Simulation summary

Cr₂Ir₆MoZn₃ [Cmmm] by optB86b-vdW (remark: doubtful: it includes the strain energy of another functional's geometry) → excess enthalpy over a mechanical mixture of P4/mmm MoIr₂Zn and P4/mmm CrIr₂Zn 6.433 meV/atom
AlAsBN [Pmm2] by DFT-LDA → mean density of states in a window of roughly ±0.2 eV centred on EF 0.202 states/eV per atom, mean Fermi speed 8.034 10⁵ m/s
NiAs-type ScTe [P63/mmc], +1.5% uniaxial strain along [11-20] by PET-MAD-S 1.6 (machine-learned potential) → atomic volume 26 A^3/atom
C₃Ge₂Pb₅ [I4̄m2] by GGA-PBEsol → frequency of the lowest Γ-point optical mode (negative values denote imaginary frequencies) 16.73 cm⁻¹
HfNbRuZn [I4/mmm] by HISS → calculated energy gap 0.0 eV
ordered Mg₀.₇₅Cd₀.₂₅S [Cmmm] by PET-OMat-S (machine-learned potential) → atomic volume 19 A^3/atom
ScPdCuGe2 [I-4m2], -1.2% biaxial strain in the (001) plane by HSE → calculated energy gap 0.0 eV
rock-salt strontium selenide, -3.6% biaxial strain in the (001) plane by AM05 → atomic volume 28 A^3/atom; vs experimental value: unstrained SrSe (Fm-3m): volume = 30.23 Å³/atom (diffraction)
AlBeGaTe₄ [I4̄], +0.8% biaxial strain in the (001) plane by GGA-PBEsol (remark: without LO-TO splitting) → top zone-centre optical mode 460 cm⁻¹
KNa2ZnH5 [Immm], -1% biaxial strain in the (001) plane by r²SCAN → energy difference ΔE with respect to the unstrained lattice 0.595 meV/atom, mean in-plane normal stress in the tension-positive convention -0.757 GPa
C₂SiZr [P3m1], at 2.5 GPa by GGA-PBEsol → frequency of the lowest Γ-point optical mode (negative values denote imaginary frequencies) 164.6 cm⁻¹, direction-averaged lattice contribution to the thermal conductivity at 300 K 38.26 W/(m·K), κL perpendicular to c at 300 K 46.60 W/(m·K), phonon thermal conductivity along the c-axis at 300 K 21.59 W/(m·K), directionally averaged lattice thermal conductivity at 300 K without isotope scattering 40.49 W/(m·K)
ordered BeS₀.₈Te₀.₂ [I4̄m2] by DFT-LDA → mh* (harmonic average over directions) 0.448 m_e, Hill-averaged shear modulus GH 61.86 GPa, modulus of elasticity (Hill average) 151.6 GPa, elastic modulus C11 187.8 GPa, elastic modulus C12 28.60 GPa